Computed values

According to r²SCAN, Na2Yb2B2TeO10 (P21/c) has a volume of 12 Å3/atom. In experiments on it, the volume is 11.72 Å³/atom (293 K, diffraction).
According to r2SCAN+rVV10, Zn2SnSe4 (P-42m) has a volume of 25 Å3/atom.
According to r²SCAN, Ni7Ir3Si4 (C2/m) has a volume of 12 Å3/atom.
According to r2SCAN+rVV10, sulphur (S) (P3121) has a volume of 25 Å3/atom. When S (Fddd) is measured, the volume is 25.76 Å³/atom (298 K, diffraction).